Simulation summary

MoPt2-type VNi2 (010) surface, slab thickness = 3.6 Å by r²SCAN → total magnetic moment per atom 0.84 μ_B/atom
dhcp Co [P63/mmc] by PBE → total magnetic moment per atom 1.63 μ_B/atom [lab value: Co (phase not stated): saturation moment per atom = 1.72 μB (saturation, low temperature)]
Fe3Co2Ni (010) surface [Cmmm, No. 65], slab thickness = 11.7 Å by r²SCAN+rVV10 → total magnetic moment per atom 2.24 μ_B/atom
CrCdSTe (11-20) surface [P3m1, No. 156], slab thickness = 3.8 Å by PBE → total magnetic moment per atom 1.00 μ_B/atom
HfVO4 [I-4m2, No. 119] by PBEsol → total magnetic moment per atom 0.16 μ_B/atom
HfVS4 [P2/c, No. 13] by PBE+D3(BJ) → total magnetic moment per atom 0.17 μ_B/atom
vanadium dioxide, (100)-cut slab, ~11 Å thick, outermost O replaced by S by r²SCAN → total magnetic moment per atom 0.34 μ_B/atom
cupric oxide, (101)-cut slab, ~8 Å thick, outermost O replaced by S by PBE+U → total magnetic moment per atom 0.13 μ_B/atom
NbMn (010) surface [Cmmm, No. 65], slab thickness = 8.9 Å by LDA → total magnetic moment per atom 0.26 μ_B/atom
Mo4GaSe8 [F-43m], (001) surface, 15.2 Å film by r²SCAN → total magnetic moment per atom 0.07 μ_B/atom
PtNi3, (111)-cut slab, ~8 Å thick, outermost Pt replaced by Fe by PBE → total magnetic moment per atom 0.93 μ_B/atom
FeNiB [Fmmm, No. 69] by WC → total magnetic moment per atom 0.54 μ_B/atom
iron(II) iodide [P-3m1, No. 164], ultrathin sheet, N = 3 layers by PBEsol → total magnetic moment per atom 1.33 μ_B/atom
BaSrZrRuO6 [Pmmm] by PBEsol (remark: doubtful) → total magnetic moment per atom 0.10 μ_B/atom
Ti3VMn4B4 [Amm2, No. 38] by PBEsol → total magnetic moment per atom 0.04 μ_B/atom
FePtNi [P3m1], (11-20) surface, 6.7 Å film by LDA → total magnetic moment per atom 1.33 μ_B/atom
L12-ordered Fe3Pt (111) surface, slab thickness = 4.2 Å by revPBE → total magnetic moment per atom 2.29 μ_B/atom
Ni2Cu3 [C2/m], (001) surface, 10.6 Å film by PBEsol → total magnetic moment per atom 0.09 μ_B/atom
ilmenite-type cobalt titanate (0001) surface, slab thickness = 4.7 Å by PBEsol+U → total magnetic moment per atom 0.60 μ_B/atom
BeFeNiSi, (110)-cut slab, ~8 Å thick, outermost Be replaced by Ga by PBE (remark: doubtful) → total magnetic moment per atom 0.06 μ_B/atom
FeCoNi [I4mm], (100) surface, 6.1 Å film by revPBE → total magnetic moment per atom 1.74 μ_B/atom
L10 NiFe (101) surface [P4/mmm, No. 123], slab thickness = 8.2 Å by PBEsol → total magnetic moment per atom 1.70 μ_B/atom
Fe2CoNi (110) surface [P4/mmm, No. 123], slab thickness = 3.6 Å by PBE → total magnetic moment per atom 2.07 μ_B/atom
CoCu [P-6m2, No. 187] by r²SCAN → total magnetic moment per atom 0.89 μ_B/atom
Cr2ICl2Br3, ultrathin sheet by PBE → total magnetic moment per atom 0.75 μ_B/atom
TiWCN [P3m1, No. 156] by PBEsol → total magnetic moment per atom 0.11 μ_B/atom
FeCo3 (111) surface [Pm-3m, No. 221], slab thickness = 6.0 Å by PBEsol → total magnetic moment per atom 1.86 μ_B/atom
MnCoFe4O8 [F-43m, No. 216] by PBE (remark: doubtful) → total magnetic moment per atom 0.86 μ_B/atom [lab value: Co0.5Mn0.5Fe2O4 (Fd-3m): saturation moment per atom = 0.53 μB (nanostructure, 4.2 K, VSM to 12 T)]
Fe3CoPdNi [Amm2], (010) surface, 3.7 Å film by r²SCAN+rVV10 → total magnetic moment per atom 2.05 μ_B/atom
Co2Cu3 [Immm], (001) surface, 6.3 Å film by PBEsol → total magnetic moment per atom 0.74 μ_B/atom
L12 Ni3Mn (111) surface [Pm-3m, No. 221], slab thickness = 6.1 Å by PBEsol → total magnetic moment per atom 1.33 μ_B/atom
bcc iron (001) surface, slab thickness = 9.9 Å by PBEsol → total magnetic moment per atom 2.49 μ_B/atom